Calculated properties

With HSE06+D3, we obtain for CsRbSn₂O₃ [R3̄m, no. 166] a calculated minimum vertical gap between the valence and conduction bands of 1.60 eV, a calculated band gap including spin-orbit coupling of 1.51 eV, a mass density of 5.08 g cm⁻³ and a decomposition energy (negative if stable) of 8 meV per atom. Calculations on Bi₁₂TiO₂₀ [I23, no. 197] with hybrid DFT (HSE06) yield a calculated minimum vertical gap between the valence and conduction bands of 3.90 eV and a calculated band gap including spin-orbit coupling of 3.17 eV. When Bi12TiO20 (I23) is measured, the band gap is 3.1 eV (sillenite, single crystal). With hybrid DFT (HSE06), we obtain for LiGdTe₂ [P3m1, no. 156] a calculated minimum vertical gap between the valence and conduction bands of 2.66 eV and a calculated band gap including spin-orbit coupling of 1.50 eV. With r2SCAN0, we obtain for Bi11SnF36 [C2] a calculated minimum vertical gap between the valence and conduction bands of 5.46 eV, a mass density of 8.40 g cm⁻³ and a decomposition energy (negative if stable) of 42 meV per atom. With hybrid DFT (HSE06), we obtain for La₆UO₁₂ [R3̄, no. 148] a calculated minimum vertical gap between the valence and conduction bands of 3.74 eV. With r2SCANh, we obtain for barium metaniobate [Pmma, no. 51] a calculated minimum vertical gap between the valence and conduction bands of 3.77 eV, a calculated band gap including spin-orbit coupling of 3.15 eV, a mass density of 5.52 g cm⁻³ and a decomposition energy (negative if stable) of 36 meV per atom. Measurements on BaNb2O6 (C2221) find a band gap of 3.84 eV (powder, diffuse reflectance). Measurements on BaNb2O6 (orthorhombic) find a density of 5.44 g/cm³ (298 K). With hybrid DFT (HSE06), we obtain for Na₃MoN₃ [Cc, no. 9] a calculated minimum vertical gap between the valence and conduction bands of 2.54 eV. Calculations on CsLaCdSe₃ [Cmcm, no. 63] with hybrid DFT (HSE06) yield a calculated minimum vertical gap between the valence and conduction bands of 3.01 eV, a calculated band gap including spin-orbit coupling of 2.89 eV, a mass density of 4.91 g cm⁻³ and a decomposition energy (negative if stable) of -11 meV per atom. Calculations on β-LiAsSe₂ with hybrid DFT (HSE06) yield a calculated minimum vertical gap between the valence and conduction bands of 1.36 eV and a calculated band gap including spin-orbit coupling of 1.24 eV. In the lab, LiAsSe2 (Cc) shows a band gap of 1.06 eV (powder). With hybrid DFT (HSE06), we obtain for SrCaTi2O6 [Amm2] a calculated minimum vertical gap between the valence and conduction bands of 4.27 eV and a mass density of 4.51 g cm⁻³. Calculations on CdC₄N₂H₁₄Br₄ [P2₁/c, no. 14] with hybrid DFT (HSE06) yield a calculated minimum vertical gap between the valence and conduction bands of 4.04 eV and a calculated band gap including spin-orbit coupling of 3.89 eV. With hybrid DFT (HSE06), we obtain for cadmium orthovanadate [Cmce, no. 64] a calculated minimum vertical gap between the valence and conduction bands of 4.43 eV. Calculations on AuInSe₂ [I4̄2m, no. 121] with hybrid DFT (HSE06) yield a calculated minimum vertical gap between the valence and conduction bands of 2.72 eV. With hybrid DFT (HSE06), we obtain for indium oxyfluoride [Pmn2₁, no. 31] a calculated minimum vertical gap between the valence and conduction bands of 2.95 eV, a mass density of 6.05 g cm⁻³ and a decomposition energy (negative if stable) of 57 meV per atom. When InOF (Fddd) is measured, the density is 6.6 g/cm³. Calculations on Mg₂ZnP₂ [P3m1, no. 156] with hybrid DFT (HSE06) yield a calculated minimum vertical gap between the valence and conduction bands of 2.12 eV, a mass density of 3.18 g cm⁻³ and a decomposition energy (negative if stable) of 12 meV per atom. Calculations on ordered Mg₀.₈Cd₀.₂Se [Cmc2₁, no. 36] with hybrid DFT (HSE06) yield a calculated minimum vertical gap between the valence and conduction bands of 3.11 eV.